Calculated properties

PBEsol run on LiLuS2 (R-3m), -4.5% biaxial strain in the (0001) plane, other dimensions held finished: orientationally averaged effective hole mass (harmonic average) = 0.487 mₑ, elastic strain energy = 41.80 meV atom⁻¹, average in-plane normal stress (+ tensile, − compressive) = -8.741 GPa
HSE06 run on cubic Mg6O8Sn (Fm-3m), -0.75% (001) biaxial strain finished: mean atomic volume = 10.2 A^3/atom
HSE06 run on rhombohedral Ag2AlLiSc4 (R-3m) finished: K0 = 71 GPa
r²SCAN run on Cr8Ir (I4/mmm), -3% uniaxial strain along [001] finished: mean density of states in a window of roughly ±0.2 eV centred on EF = 0.910 states/eV per atom, uniaxial stress (tension positive) = -14.80 GPa
GAM run on tetragonal Cu3Ti4 (I4/mmm), lattice parameters set to Ti4Ag3 values finished: mean density of states in a window of roughly ±0.2 eV centred on EF = 0.803 states/eV per atom
r²SCAN run on trigonal CuO6SrTe (P-31m) finished: net magnetization = 0.06 μB per atom
MACE-MPA-0+D3(BJ) (machine-learned potential) run on trigonal InS3Si (P-31m), under uniaxial strain of +1% in the [1-100] direction finished: mean atomic volume = 21.7 A^3/atom
HSE06 run on chalcopyrite CdGeP2, +1.5% (001) biaxial strain finished: calculated lowest direct bandgap = 1.588 eV, elastic strain energy = 3.017 meV atom⁻¹, average in-plane normal stress (+ tensile, − compressive) = 1.457 GPa; vs lab value: unstrained CdGeP2 (I-42d): band gap 1.8 eV
PBEsol run on orthorhombic Au6Mn5 (Immm) finished: net magnetization = 0.37 μB per atom
PBEsol run on rhombohedral Hg3Pb2SSe4 (R3m) finished: orientationally averaged effective hole mass (harmonic average) = 0.604 mₑ
PET-OMat-S (machine-learned potential) run on monoclinic FeHf2Si2 (C2/m) finished: enthalpy of formation = -0.80 eV atom⁻¹
r²SCAN run on ilmenite-type CuO3V (R-3), under uniaxial strain of +1.5% in the [0001] direction finished: elastic strain energy = 0.967 meV atom⁻¹, uniaxial stress (tension positive) = 2.428 GPa
PET-MAD-S 1.6 (machine-learned potential) run on monoclinic CNS2Y4 (P2/m), +1.6% (001) biaxial strain finished: mean atomic volume = 18.8 A^3/atom
r²SCAN run on Y2MnPt4As3 (P-4m2), on the lattice of Y2MnNi4As3 finished: mean density of states in a window of roughly ±0.2 eV centred on EF = 0.502 states/eV per atom, DOS spin polarization near EF = 11.10 %, maximum atom-resolved spin moment = 3.354 μB
HSE06 run on monoclinic O2Y (C2/m) finished: calculated lowest direct bandgap = 5.956 eV, optical transition energy (median) = 11.60 eV
PBEsol run on MgScAl6 (P4/mmm), +0.5% biaxial strain in the (001) plane finished: mean density of states in a window of roughly ±0.2 eV centred on EF = 0.421 states/eV per atom, elastic strain energy = 0.542 meV atom⁻¹, average in-plane normal stress (+ tensile, − compressive) = 0.833 GPa